DFT results

Compound & Space group & Case & Theory & Mean atomic volume [Å³/atom] & measured \\
\hline
hexagonal TaNb2N3 & P-6m2 & +1% [11-20] uniaxial strain & MACE-MPA-0 (machine-learned potential) & 11.0 & - \\
baddeleyite-type HfO2 & - & - & GGA-PBE & 11.6 & volume = 11.53 Å³/atom (diffraction) \\
LiRuZn2 & Fm-3m & - & PET-OMAD-S (machine-learned potential) & 13.0 & - \\
Zr4WSi5 & R-3m & at 4 GPa & MACE-MPA-0 (machine-learned potential) & 18.1 & - \\
monoclinic Ag5Ti2F13 & C2/m & +0.5% (001) biaxial strain & GGA-PBEsol & 13.5 & - \\
cubic Laves phase ZrNi2 & - & - & GGA-PBE & 14.1 & volume = 13.84 Å³/atom (diffraction) \\
monoclinic GaNbSe4 & P2/m & - & PBE+D3(BJ) & 22.1 & - \\
PbHgSe2 & P-4m2 & - & DFT-LDA & 33.1 & - \\